First-principles data

| formula | symmetry | system | functional | result | experimental value |
|---|---|---|---|---|---|
| Al3B2P3As2 | R3m | +1.5% biaxial strain parallel to (0001) | DFT-HSE06 | a-axis lattice constant 3.713 Å; c-axis length 45.55 Å; density 3.162 g/cm3; nearest-neighbor distance averaged over all atoms 2.190 Å; shortest As nearest-neighbour distance 2.075 Å; maximum distance from As to its first-shell neighbors 2.467 Å | - |
| tetragonal indium monotelluride | I4/mcm | - | DFT-r2SCAN | a-axis lattice constant 8.599 Å; c-axis length 7.208 Å; density 6.042 g/cm3; nearest-neighbor distance averaged over all atoms 3.024 Å; mean In–neighbor distance (4 nearest neighbors) 3.225 Å | a = 8.44, c = 7.2 Å (tetragonal), density 6.29 g/cm³ (tetragonal) |
| ZrTe2 | R-3m | -0.5% biaxial strain in the (0001) plane | r2SCAN+D3(BJ) | a-axis lattice constant 3.966 Å; c-axis length 20.96 Å; density 6.046 g/cm3; nearest-neighbor distance averaged over all atoms 2.900 Å; shortest Zr nearest-neighbour distance 2.900 Å; maximum distance from Zr to its first-shell neighbors 2.900 Å | unstrained ZrTe2 (P-3m1): density 6.38 g/cm³ |
| Zn4Mg3O7 | R3m | +2% biaxial strain parallel to (0001) | DFT-r2SCAN | a-axis lattice constant 3.290 Å; c-axis length 54.29 Å; density 4.371 g/cm3; nearest-neighbor distance averaged over all atoms 1.980 Å; shortest Mg nearest-neighbour distance 1.979 Å; maximum distance from Mg to its first-shell neighbors 1.998 Å | - |
| PtRh2Ru | I-4m2 | uniaxially strained by +1.5% along [001] | DFT-r2SCAN | a-axis lattice constant 3.799 Å; c-axis length 7.818 Å; density 14.78 g/cm3; nearest-neighbor distance averaged over all atoms 2.686 Å; shortest Rh nearest-neighbour distance 2.686 Å; maximum distance from Rh to its first-shell neighbors 2.725 Å | - |
| CuCeGe | P63/mmc | +1.6% biaxial strain parallel to (0001) | DFT-PBEsol | a-axis lattice constant 4.267 Å; c-axis length 7.511 Å; density 7.747 g/cm3; nearest-neighbor distance averaged over all atoms 2.675 Å; shortest Ce nearest-neighbour distance 3.098 Å; maximum distance from Ce to its first-shell neighbors 3.098 Å | unstrained CuCeGe (P63/mmc): a = 4.299, c = 7.952 Å (polycrystal, powder X-ray diffraction) |
| NbWTi2Si4 | Pmm2 | - | DFT-r2SCAN | a-axis lattice constant 3.009 Å; b lattice parameter 8.053 Å; c-axis length 4.992 Å; density 6.656 g/cm3; nearest-neighbor distance averaged over all atoms 2.613 Å | - |
| RhNa2 | Fm-3m | external pressure of 4 GPa | DFT-r2SCAN | a-axis lattice constant 6.358 Å; density 3.848 g/cm3; nearest-neighbor distance averaged over all atoms 2.753 Å; shortest Na nearest-neighbour distance 2.753 Å; maximum distance from Na to its first-shell neighbors 2.753 Å; volume change -21.99 % | - |
| GaNi2Pd | P4/mmm | - | DFT-r2SCAN | a-axis lattice constant 3.649 Å; c-axis length 3.711 Å; density 9.864 g/cm3; nearest-neighbor distance averaged over all atoms 2.580 Å; shortest Ga nearest-neighbour distance 2.580 Å; maximum distance from Ga to its first-shell neighbors 2.602 Å | - |
| NiNbSi2 | P4/nmm | - | DFT-r2SCAN | a-axis lattice constant 3.558 Å; c-axis length 8.678 Å; density 6.282 g/cm3; nearest-neighbor distance averaged over all atoms 2.444 Å | - |
| yttrium disilicide | P6/mmm | uniaxially strained by +0.8% along [0001] | DFT-r2SCAN | a-axis lattice constant 4.075 Å; c-axis length 4.013 Å; density 4.174 g/cm3; nearest-neighbor distance averaged over all atoms 2.599 Å; shortest Si nearest-neighbour distance 2.353 Å; maximum distance from Si to its first-shell neighbors 2.353 Å | unstrained YSi2 (P6/mmm): a = 3.83, c = 4.14 Å (diffraction); unstrained YSi2 (hexagonal, P6/mmm): density 4.265 g/cm³ (X-ray) |
| K2MgH3F | Immm | - | DFT-r2SCAN | a-axis lattice constant 3.982 Å; b lattice parameter 4.058 Å; c-axis length 13.44 Å; density 1.904 g/cm3; nearest-neighbor distance averaged over all atoms 2.220 Å; shortest K nearest-neighbour distance 2.767 Å | - |
| Ga2In5Sb3As4 | R3m | uniaxially strained by -3.6% along [0001] | DFT-r2SCAN | a-axis lattice constant 4.412 Å; c-axis length 72.45 Å; density 5.623 g/cm3; nearest-neighbor distance averaged over all atoms 2.609 Å; shortest In nearest-neighbour distance 2.597 Å; maximum distance from In to its first-shell neighbors 2.779 Å | - |
| cinnabar-type mercury selenide | P3221 | +1.5% biaxial strain parallel to (11-20) | r2SCAN+D3(BJ) | a-axis lattice constant 4.356 Å; c-axis length 9.955 Å; density 8.619 g/cm3; nearest-neighbor distance averaged over all atoms 2.514 Å; shortest Se nearest-neighbour distance 2.513 Å; maximum distance from Se to its first-shell neighbors 2.516 Å | unstrained HgSe (F-43m): density 8.25 g/cm³ (300 K) |
| RbSc2Cl7 | Cmmm | +3% biaxial strain in the (001) plane | DFT-r2SCAN | a-axis lattice constant 8.316 Å; b lattice parameter 13.52 Å; c-axis length 4.949 Å; density 2.528 g/cm3; nearest-neighbor distance averaged over all atoms 2.671 Å; shortest Rb nearest-neighbour distance 3.527 Å | - |
| α-silver aluminate | - | -1.6% biaxial strain parallel to (0001) | DFT-r2SCAN | a-axis lattice constant 2.833 Å; c-axis length 18.46 Å; density 6.477 g/cm3; nearest-neighbor distance averaged over all atoms 1.952 Å; shortest O nearest-neighbour distance 1.899 Å; maximum distance from O to its first-shell neighbors 2.111 Å | unstrained AgAlO2 (R-3m): a = 2.89, c = 18.27 Å |
| SnGe3 | P3m1 | uniaxially strained by -3% along [11-20] | DFT-r2SCAN | a-axis lattice constant 4.157 Å; c-axis length 6.906 Å; density 5.516 g/cm3; nearest-neighbor distance averaged over all atoms 2.500 Å; shortest Sn nearest-neighbour distance 2.574 Å; maximum distance from Sn to its first-shell neighbors 2.656 Å | - |
| cobalt antimony sulfide | P213 | - | DFT-r2SCAN | a-axis lattice constant 5.832 Å; density 7.125 g/cm3; nearest-neighbor distance averaged over all atoms 2.394 Å | a = 5.844 Å (ullmannite type, high-pressure modification, 298 K), density 7.08 g/cm³ (ullmannite type, 298 K, high-pressure modification, X-ray density) |
| AlZrHf2C4 | Pmmm | - | DFT-PBEsol | a-axis lattice constant 3.235 Å; b lattice parameter 4.590 Å; c-axis length 6.398 Å; density 9.145 g/cm3; nearest-neighbor distance averaged over all atoms 2.258 Å | - |
| BaSbP | Cmmm | external pressure of 4.5 GPa | DFT-r2SCAN | a-axis lattice constant 4.060 Å; b lattice parameter 19.02 Å; c-axis length 4.373 Å; density 5.706 g/cm3; nearest-neighbor distance averaged over all atoms 2.851 Å; average nearest-neighbor distance at the 2-coordinate P site 2.303 Å | - |
| RbK5P2 | P3m1 | - | DFT-r2SCAN | a-axis lattice constant 5.700 Å; c-axis length 10.19 Å; density 1.985 g/cm3; nearest-neighbor distance averaged over all atoms 3.331 Å | - |
| In | I4/mmm | - | DFT-r2SCAN | a-axis lattice constant 3.217 Å; c-axis length 5.075 Å; density 7.263 g/cm3; nearest-neighbor distance averaged over all atoms 3.217 Å; shortest In nearest-neighbour distance 3.217 Å; maximum distance from In to its first-shell neighbors 3.408 Å | a = 3.252, c = 4.946 Å (tetragonal, 299 K), density 7.31 g/cm³ (distorted ccp) |
| inverse perovskite InLa3O | - | external pressure of 1 GPa | DFT-r2SCAN | a-axis lattice constant 5.063 Å; density 7.007 g/cm3; nearest-neighbor distance averaged over all atoms 2.741 Å; shortest O nearest-neighbour distance 2.531 Å; maximum distance from O to its first-shell neighbors 2.531 Å; volume change -1.361 % | InLa3O (Pm-3m) at ambient pressure: a = 5.072 Å (X-ray powder diffraction) |
| GaIn3N4 | P3m1 | - | DFT-r2SCAN | a-axis lattice constant 3.455 Å; c-axis length 11.25 Å; density 6.715 g/cm3; nearest-neighbor distance averaged over all atoms 2.074 Å | - |